At the r2SCAN level, RbCu3O2 (P-3m1) shows a magnetic moment per atom of 0.00 μ_B/atom.

At the r²SCAN+rVV10 level, Hg2Sn17 (Fd-3m) shows a magnetic moment per atom of 0.00 μ_B/atom.

At the r2SCAN level, InAlO3 (R3c) shows a magnetic moment per atom of 0.00 μ_B/atom.

At the r2SCAN level, CuHgZnGaSeS3 (P1) shows a magnetic moment per atom of 0.00 μ_B/atom.

At the r²SCAN+U level, MnPdO4 (Fdd2) shows a magnetic moment per atom of 0.00 μ_B/atom.

At the HSE06+D3 level, InGaTe2 (Cm) shows a magnetic moment per atom of 0.00 μ_B/atom.

At the PBEsol level, PaMnC2 (P4/nmm) shows a magnetic moment per atom of 0.40 μ_B/atom.

At the r²SCAN+rVV10 level, MgPdPtSb (F-43m) shows a magnetic moment per atom of 0.00 μ_B/atom.

According to r2SCAN, In5Ga2 (Ibam) has a magnetic moment per atom of 0.00 μ_B/atom.

According to r2SCAN, RbY2BiAl2Ti2O12 (Cm) has a magnetic moment per atom of 0.00 μ_B/atom.

According to r²SCAN+rVV10, Pb2PoTe (Fd-3m) has a magnetic moment per atom of 0.00 μ_B/atom.

At the HSE06 level, MgZn7Se8 (F-43m) shows a magnetic moment per atom of 0.00 μ_B/atom.

At the r2SCAN level, Rh4Pd4Ge (I4/mmm) (remark: the magnetic order is undecided) shows a magnetic moment per atom of 0.20 μ_B/atom.

At the r2SCAN level, Mg6Se5S (C2/m) shows a magnetic moment per atom of 0.00 μ_B/atom.

According to r2SCAN, Na2BeF4 (Cmcm) has a magnetic moment per atom of 0.00 μ_B/atom.

At the r2SCAN level, BaSr3Zn4Sn19 (R3m) shows a magnetic moment per atom of 0.00 μ_B/atom.

According to r2SCAN, Ca6Ti3Ta5N14 (R-3m) has a magnetic moment per atom of 0.00 μ_B/atom.

At the r2SCAN level, Re2BeB2 (P4/mbm) shows a magnetic moment per atom of 0.00 μ_B/atom.

According to MS2, Zn7CrSn4N12 (Pmn2_1) has a magnetic moment per atom of 0.00 μ_B/atom.

At the r2SCAN level, V2Ir2Ge9 (Imm2) shows a magnetic moment per atom of 0.00 μ_B/atom.

At the r2SCAN level, ZrRhAs (F-43m) shows a magnetic moment per atom of 0.00 μ_B/atom.

At the r²SCAN+rVV10 level, ZnGa2GeN4 (I-42m) shows a magnetic moment per atom of 0.00 μ_B/atom.

At the r2SCAN level, MgS2 (Pa-3) shows a magnetic moment per atom of 0.00 μ_B/atom.

At the r²SCAN+rVV10 level, KGaSnSi4P2 (P3m1) shows a magnetic moment per atom of 0.00 μ_B/atom.

According to r2SCAN, skutterudite NiP3 has a magnetic moment per atom of 0.00 μ_B/atom.

According to HSE06+D3, K2ZrO3 (Pnma) has a magnetic moment per atom of 0.00 μ_B/atom.

At the r2SCAN level, In3SnSi4O14 (P2) shows a magnetic moment per atom of 0.00 μ_B/atom.

According to PBEsol, MgIn8Pb2 (I4/mmm) has a magnetic moment per atom of 0.00 μ_B/atom.

At the HSE06 level, rhombohedral GeSe shows a magnetic moment per atom of 0.00 μ_B/atom.

At the r2SCAN level, Mn4FeGe3 (P-31m) shows a magnetic moment per atom of 1.88 μ_B/atom. In the lab, Mn0.8Fe0.2Ge0.6 (alloy, P63/mcm) shows a saturation moment per atom of 1.312 μB (Sucksmith balance).

According to r²SCAN+U, TiO2(H) has a magnetic moment per atom of 0.00 μ_B/atom.

According to r2SCAN, Ho2O2(SO4) (C2/c) (remark: 4f moments left out) has a magnetic moment per atom of 0.00 μ_B/atom.